Simulation summary

Within r2SCAN+U, CoLiPO4 (C2/c) (remark: without LO-TO splitting) is found to have a highest-frequency Γ mode without LO–TO splitting of 1111 cm-1.

Mn2Sr2BaSi4O14 (C2) was studied in r2SCAN+U (remark: without LO-TO splitting), where its highest-frequency Γ mode without LO–TO splitting equals 1031 cm-1.

SnMnMg2O6 (R3) was studied in r2SCAN+U (remark: without LO-TO splitting), where its highest-frequency Γ mode without LO–TO splitting equals 709 cm-1.

Within r2SCAN+rVV10, AgGa2AsSe2 (I-4m2) (remark: without LO-TO splitting) is found to have a highest-frequency Γ mode without LO–TO splitting of 275 cm-1.

InFe2BiO6 (R3) was studied in r2SCAN+U (remark: without LO-TO splitting), where its highest-frequency Γ mode without LO–TO splitting equals 646 cm-1.

ZnPbF6 (R-3) was studied in r²SCAN (remark: without LO-TO splitting), where its highest-frequency Γ mode without LO–TO splitting equals 545 cm-1.

SrTlPS4 (Pnma) was studied in r2SCAN+rVV10 (remark: without LO-TO splitting), where its highest-frequency Γ mode without LO–TO splitting equals 575 cm-1.

Within r2SCAN+rVV10, ZnK2Cl4 (Pna2_1) (remark: has imaginary modes; without LO-TO splitting) is found to have a highest-frequency Γ mode without LO–TO splitting of 327 cm-1.

La2TeO6 (P2_12_12_1) was studied in r²SCAN (remark: without LO-TO splitting), where its highest-frequency Γ mode without LO–TO splitting equals 723 cm-1.

Within r²SCAN, MnCu7 (Fm-3m) (remark: without LO-TO splitting) is found to have a highest-frequency Γ mode without LO–TO splitting of 275 cm-1.

Within r²SCAN, MgCaB14 (Imma) (remark: without LO-TO splitting) is found to have a highest-frequency Γ mode without LO–TO splitting of 1021 cm-1.

K2Mn(SO4)F3 (Pbcn) was studied in r2SCAN+U (remark: has imaginary modes; without LO-TO splitting), where its highest-frequency Γ mode without LO–TO splitting equals 1247 cm-1.

Ir6Ba7O19 (C2/m) was studied in r²SCAN (remark: has imaginary modes; without LO-TO splitting), where its highest-frequency Γ mode without LO–TO splitting equals 685 cm-1.

Within r²SCAN, KLi4NbO5 (P-1) (remark: without LO-TO splitting) is found to have a highest-frequency Γ mode without LO–TO splitting of 818 cm-1.

CeCs2I2Br4 (I4/mmm) was studied in r2SCAN+rVV10 (remark: has imaginary modes; without LO-TO splitting), where its highest-frequency Γ mode without LO–TO splitting equals 205 cm-1.

Within r2SCAN+rVV10, SnAsSe3 (P6_3mc) (remark: has imaginary modes; without LO-TO splitting) is found to have a highest-frequency Γ mode without LO–TO splitting of 227 cm-1.

MgNa2GeO4 (Pc) was studied in r²SCAN (remark: without LO-TO splitting), where its highest-frequency Γ mode without LO–TO splitting equals 788 cm-1.

C11H10Cl2N4OZn (Fdd2) was studied in r2SCAN+rVV10 (remark: without LO-TO splitting), where its highest-frequency Γ mode without LO–TO splitting equals 3403 cm-1.

Mn2LaO5 (Pbam) was studied in r2SCAN+U (remark: without LO-TO splitting), where its highest-frequency Γ mode without LO–TO splitting equals 666 cm-1.

Within r2SCAN+U, SnPtMnO6 (P4_2nm) (remark: without LO-TO splitting) is found to have a highest-frequency Γ mode without LO–TO splitting of 779 cm-1.

Within r²SCAN, Zn2Fe2OTe3 (P-4m2) (remark: without LO-TO splitting) is found to have a highest-frequency Γ mode without LO–TO splitting of 324 cm-1.

Within r2SCAN+rVV10, Nb2PtSe2S4 (C2/m) (remark: without LO-TO splitting) is found to have a highest-frequency Γ mode without LO–TO splitting of 392 cm-1.

Within r2SCAN+rVV10, rock-salt SrTe (remark: without LO-TO splitting) is found to have a highest-frequency Γ mode without LO–TO splitting of 122 cm-1.

MoLa2O5 (I4/m) was studied in r2SCAN+U (remark: has imaginary modes; without LO-TO splitting), where its highest-frequency Γ mode without LO–TO splitting equals 759 cm-1.

Al9Si2O19B (Cm) was studied in r²SCAN (remark: without LO-TO splitting), where its highest-frequency Γ mode without LO–TO splitting equals 1359 cm-1.

Within r2SCAN+U, Pd2NiAgO6 (C2/m) (remark: without LO-TO splitting) is found to have a highest-frequency Γ mode without LO–TO splitting of 596 cm-1.

BeK2I4 (P2_1/m) was studied in r2SCAN+rVV10 (remark: has imaginary modes; without LO-TO splitting), where its highest-frequency Γ mode without LO–TO splitting equals 426 cm-1.

Within r2SCAN+U, Ti4La3BaO12 (P1) (remark: without LO-TO splitting) is found to have a highest-frequency Γ mode without LO–TO splitting of 679 cm-1.

AgBi2SbS6 (R3) was studied in r2SCAN+rVV10 (remark: without LO-TO splitting), where its highest-frequency Γ mode without LO–TO splitting equals 321 cm-1.

Measurements on Sb2Se3 (Pnma) find a highest zone-centre phonon of 213 cm⁻¹ (at 300 K, by Raman spectroscopy, on a single crystal). Sb2Se3 (Fdd2) was studied in r2SCAN+rVV10 (remark: has imaginary modes; without LO-TO splitting), where its highest-frequency Γ mode without LO–TO splitting equals 208 cm-1.

MnYGeO5 (P-1) was studied in r2SCAN+U (remark: without LO-TO splitting), where its highest-frequency Γ mode without LO–TO splitting equals 808 cm-1.

Within r2SCAN+rVV10, As2S3O12 (P2_1/c) (remark: without LO-TO splitting) is found to have a highest-frequency Γ mode without LO–TO splitting of 1388 cm-1.